Simulation summary

formula & symmetry & system & theory & remark & volume per atom [Å^3/atom] & lab value \\
\hline
tetragonal YLiO$_{2}$ & - & - & MACE-MPA-0 (machine-learned potential) & - & 13 & YLiO2 (P21/c): volume = 12.87 Å³/atom (diffraction) \\
Pt$_{2}$CoW$_{2}$Si$_{4}$ & P3m1, no. 156 & - & DFT (PBEsol) & - & 16 & - \\
WMoS4 & Pmmn & - & GFN1-xTB (tight binding) & doubtful: it relaxed to a cell whose proportions differ from the given one's by over 8% & 17 & - \\
LuGaB2O6 & R-3 & +1.5% biaxial strain in the (0001) plane & DFT (PBEsol) & - & 10 & - \\